crystal, symmetry, case, measured, method, result
Co (cobalt), -, "(111)-oriented slab, about 8 Å thick", -, DFT-PBE, cell parameter a 2.496 angstrom; mean NN distance 2.425 angstrom; out-of-plane distance between the outermost atoms 5.990 angstrom
ordered Hf0.25Zr0.5Ti0.25O2, "Cmmm, no. 65", -, -, DFT-PBEsol, cell parameter a 6.748 angstrom; lattice constant b 6.771 angstrom; cell parameter along the c axis 6.326 angstrom
Ti3Si3N8, P-6, -, -, DFT-PBE, cell parameter a 8.080 angstrom; cell parameter along the c axis 3.052 angstrom
PbGe11, "P3m1, no. 156", -, -, DFT-r2SCAN, cell parameter a 4.065 angstrom; cell parameter along the c axis 20.30 angstrom
SnSSe, P1, -, -, PBE+D3(BJ), cell parameter a 3.752 angstrom; lattice constant b 6.492 angstrom; cell parameter along the c axis 12.39 angstrom
RbFe2As2, "I4/mmm, no. 139", -, "a = 3.871, c = 14.464 Å (tetragonal ThCr2Si2 type, 300 K, powder X-ray diffraction)", DFT-PBEsol, cell parameter a 3.694 angstrom; cell parameter along the c axis 14.51 angstrom; density 5.819 g/cm3; mean NN distance 2.536 angstrom; shortest interatomic distance d_min 2.310 angstrom
GeSiN2O, "Cm, no. 8", -, -, DFT-PBEsol, cell parameter a 5.636 angstrom; lattice constant b 9.110 angstrom; cell parameter along the c axis 4.994 angstrom; density 3.749 g/cm3; mean NN distance 1.712 angstrom; angle β between the conventional lattice vectors a and c 90.50 deg
In4Ga2P3Sb3, "Pmm2, no. 25", "substitutional cadmium impurity at the indium site (site 2 of 4), 12.5% Cd", -, DFT-PBEsol, cell parameter a 4.189 angstrom; lattice constant b 4.260 angstrom; cell parameter along the c axis 18.58 angstrom; mean distance between the dopant and its 4 nearest neighbours 2.743 angstrom; change in average atomic volume -0.707 %